tetragonal BiCaCs (space group P4/nmm), external pressure of 3 GPa by PBEsol -> hole effective mass (harmonic mean over directions) 1.758 m0, G_VRH 7.23 GPa, Hill Young's modulus E_H 20.07 GPa, elastic modulus C11 45.61 GPa, elastic modulus C12 18.71 GPa
rhombohedral CaSbS3 (space group R-3) by PBEsol+D3(BJ) -> theoretical electronic band gap 1.55 eV
monoclinic SnGeSSe (space group P21/m) by optB88-vdW (remark: doubtful: it includes the strain energy of another functional's geometry) -> formation energy from the elements -0.43 eV/atom
hexagonal Ga4ScZr (space group P6/mmm) by PET-OMat-S (machine-learned potential) -> volume 17.8 Å^3/atom
Mg2AlTaO6 (space group R3) by r2SCAN -> volume 10.0 Å^3/atom
orthorhombic Au2V (space group Cmcm), +3.6% biaxial strain parallel to (010), zero out-of-plane strain by MACE-MPA-0 (machine-learned potential) (remark: doubtful) -> strain-induced change in total energy 38.97 meV atom⁻¹, avg. in-plane stress (+ = tension) 9.177 GPa
CoPtNi2 (space group I-4m2) by rev-vdW-DF2 -> magnetization M 0.83 μB/atom
NiCo2Cu2Al (space group Imm2) by PET-OMat-S (machine-learned potential) -> lowest q = 0 optical phonon frequency ν_opt (minus sign if imaginary) -104.9 cm-1
CoPt3 (space group Cmmm) by HSE06 -> magnetization M 0.81 μB/atom; vs measured: Co0.25Pt0.75 (Pm-3m): saturation moment per atom = 0.61 μB
rhombohedral CuCsF6 (space group R-3), +1.5% (10-10) biaxial strain by PBEsol -> strain-induced change in total energy -0.077 meV atom⁻¹, avg. in-plane stress (+ = tension) 0.384 GPa
trigonal TiIn2F6 (space group P-3m1), +2.4% strain along [1-100], no Poisson relaxation by N12-SX -> theoretical direct band gap 3.583 eV
hexagonal HfPd6Ge4 (space group P-6m2), keeping the Ni6HfGe4 lattice by r2SCAN -> density of electronic states g(E) within roughly 0.4 eV on either side of the Fermi level 0.322 states/eV per atom, G_VRH 89.32 GPa, Hill Young's modulus E_H 250.0 GPa, elastic modulus C11 522.4 GPa, elastic modulus C12 385.5 GPa, elastic modulus C13 358.3 GPa
orthorhombic Sn2AuCu5 (space group Amm2), -2.25% (001) biaxial strain by r2SCAN -> density of electronic states g(E) within roughly 0.2 eV on either side of the Fermi level 0.243 states/eV per atom, strain-induced change in total energy 6.968 meV atom⁻¹, avg. in-plane stress (+ = tension) -3.282 GPa
U2Ir2Sn (space group P4/mbm) by PBEsol -> theoretical electronic band gap 0.00 eV
orthorhombic Co3Ag3Mo2 (space group Amm2) by PBEsol -> lattice parameter a 4.313 Å, b lattice parameter 5.344 Å, cell parameter along the c axis 9.715 Å, mass per unit volume 10.27 g/cm³, mean nearest-neighbor separation 2.471 Å, d_min(Mo–first shell) 2.293 Å
orthorhombic CoMnV6 (space group Cmmm), -0.75% (010) biaxial strain by r²SCAN+rVV10 -> theoretical electronic band gap 0.00 eV
orthorhombic Ge2SnSeTe2 (space group Immm) by HSE06 -> theoretical direct band gap 0.288 eV
La2Cu2O5 (space group Pbam) by r2SCAN -> lattice parameter a 5.438 Å, b lattice parameter 10.50 Å, cell parameter along the c axis 3.894 Å, mass per unit volume 7.242 g/cm³, mean nearest-neighbor separation 2.034 Å, d_min(Cu–first shell) 1.897 Å; vs measured: a = 5.535, b = 10.449, c = 3.873 Å (10 K, diffraction, on the paper's own axes)
orthorhombic Sc3LaO6 (space group Imm2) by PBEsol -> formation energy from the elements -3.55 eV/atom
monoclinic Mo3SSe5 (space group Cm) by HSE06+D3(BJ) -> theoretical direct band gap 1.942 eV
trigonal InNbTaB (space group P-3m1) by MACE-MPA-0 (machine-learned potential) -> G_VRH 71.03 GPa, Hill Young's modulus E_H 183.5 GPa, elastic modulus C11 240.3 GPa, elastic modulus C12 104.0 GPa, elastic modulus C13 102.3 GPa, elastic modulus C33 226.3 GPa
cubic Co2ZrEr (space group Fm-3m), +3% (110) biaxial strain by HISS -> magnetization M 1.08 μB/atom
triclinic C22H15I2O6P (space group P1) by rVV10 -> lowest q = 0 optical phonon frequency ν_opt (minus sign if imaginary) 28.50 cm-1
tetragonal Bi4Ge3O12 (space group I4/mmm) by r²SCAN+D3(BJ) -> electron band mass 0.44 m0
zincblende HgS by r2SCAN (remark: doubtful: it includes the strain energy of another functional's geometry) -> formation energy from the elements -0.25 eV/atom; vs measured: formation enthalpy = -12.9 kcal/mol (metacinnabar)
L12 Al3Ti, +1.5% biaxial strain parallel to (001), zero out-of-plane strain by HSE06 -> density of electronic states g(E) within roughly 0.2 eV on either side of the Fermi level 0.462 states/eV per atom, avg. Fermi velocity v_F 6.450 10⁵ m/s
triclinic C8H12O4 (space group P-1) by r²SCAN+D3(BJ) -> bulk elastic modulus 17 GPa
rhombohedral AuCu3S2 (space group R32) by PBEsol -> ε_s 16.4
orthorhombic Ag2SiO3 (space group P212121), [010] axis strained uniaxially by -1.6% by PBEsol -> electron band mass 0.59 m0
hexagonal AlNiTi (space group P63/mmc), keeping the TiPdAl lattice by PBEsol -> θ_D from elastic constants 367.4 K
trigonal HfFr2F6 (space group P-3m1) by r²SCAN0 -> theoretical direct band gap 10.13 eV
tetragonal VTa2O6 (space group P42/mnm), +2% (100) biaxial strain by r2SCAN (remark: not the ground state) -> volume 11.7 Å^3/atom; vs measured: unstrained VTa2O6 (P42/mnm): volume = 11.05 Å³/atom (diffraction)